First-principles data

## NbSeS (P3m1, trigonal), superlattice with a 1 + 1 repeat
HSE06+D3(BJ) results
calculated band gap: 0.0 eV

## fluorite-type CuAl2 (Fm-3m, cubic)
hybrid DFT (HSE06) results
calculated band gap: 0.0 eV
observed: CuAl2 (CuAl2 type, I4/mcm): band gap 0 eV (a metal, no gap)

## MoP2 (Cmc21, orthorhombic)
DFT-PBEsol results
calculated band gap: 0.0 eV
observed: band gap 0 eV (orthorhombic Cmc21, metallic, no gap)

## CsRbC2N2 (Pm, monoclinic), superlattice with a 1 + 1 repeat
DD-PBE0 results
calculated band gap: 8.6 eV

## HfV2P (Cmcm, orthorhombic)
DFT (r2SCAN) results
calculated band gap: 0.0 eV

## ordered Sr0.5Ca0.5O (R-3m, rhombohedral), superlattice with a 1 + 1 repeat
evGW0@PBEsol results
calculated band gap: 5.7 eV

## MnPt4Ni3 (I4/mmm, tetragonal)
vdW-DF2 results
calculated band gap: 0.0 eV

## BaSrCa4SeTe5 (Cm, monoclinic), superlattice with a 1 + 1 repeat
MN15-L results
calculated band gap: 1.8 eV

## Ba2Sr2Pt2AuZn (P-6m2, hexagonal), superlattice with a 2 + 2 repeat
hybrid DFT (HSE06) results
calculated band gap: 0.0 eV

## MgYCuAsP (P3m1, trigonal), superlattice with a 1 + 1 repeat
hybrid DFT (HSE06) results
calculated band gap: 0.9 eV

## Pt3Rh3Mg4In2 (P4/mmm), 1 + 1 superlattice
hybrid DFT (HSE06) results
calculated band gap: 0.0 eV

## GdZn2SiGe (P4/mmm, tetragonal), superlattice with a 1 + 1 repeat
DFT (r2SCAN) results
calculated band gap: 0.0 eV

## TaMoMnGe (F-43m, cubic)
DFT-PBEsol results
calculated band gap: 0.0 eV

## SnPbBi2O4Cl2 (Amm2, orthorhombic)
DFT (r2SCAN) results
calculated band gap: 1.9 eV

## ordered Mo0.5W0.5B2 (R3m, rhombohedral), superlattice with a 1 + 1 repeat
r²SCAN+rVV10 results
calculated band gap: 0.0 eV

## Nb6GeSb (P-4m2, tetragonal), superlattice with a 2 + 2 repeat
hybrid DFT (HSE06) results
calculated band gap: 0.0 eV

## PbFCl-type LaSeF (P4/nmm)
TPSSh results
calculated band gap: 1.7 eV
observed: band gap 2.3 eV (powder, diffuse reflectance)

## LaYTa2O8 (P2/c, monoclinic), superlattice with a 2 + 2 repeat
r²SCAN-L results
calculated band gap: 4.2 eV

## BaMg2AuCd (I4mm, tetragonal)
HSEsol+SOC results
calculated band gap: 0.0 eV

## Ti2Cu5Ni5 (Pmma), 2 + 2 superlattice
DFT-PBEsol results
calculated band gap: 0.0 eV

## A15 Nb3Rh
WC results
calculated band gap: 0.0 eV
observed: band gap 0 eV (a metal, no gap)

## CdAt2 (I-42d)
r²SCAN+SOC results
calculated band gap: 1.1 eV

## Ca2LaGeN (P4/mmm, tetragonal)
DFT-PBEsol results
calculated band gap: 0.0 eV

## TaNbAs4 (P2/m), 1 + 1 superlattice
DFT (r2SCAN) results
calculated band gap: 0.0 eV